Simulation summary

Ho$_2$Ba$_3$P$_4$S$_{16}$ (Pbcn) / r2SCANh (remark: 4f levels left out) / calculated band gap E$_g$ 3.4 eV
vuorelainenite (V$_2$MnO$_4$) / revPBE+D3 (remark: D3 may have made this false) / total magnetic moment per atom 0.1 μ_B/atom [measured: saturation moment per atom 0.3 μB (spinel)]
HgBa$_2$S$_5$ (Pnma) / r²SCAN / a-axis lattice constant 12.243 Å / unit-cell parameter b 8.720 Å / unit-cell parameter c 8.424 Å [measured: a = 12.19, b = 8.677, c = 8.371 Å (293 K, diffraction, on the paper's own axes)]
orthorhombic sodium tetrafluoroborate / MS2 / a-axis lattice constant 6.813 Å / unit-cell parameter b 6.135 Å / unit-cell parameter c 6.820 Å [measured: a = 6.842, b = 6.272, c = 6.795 Å (293 K, synchrotron powder XRD, on the paper's own axes)]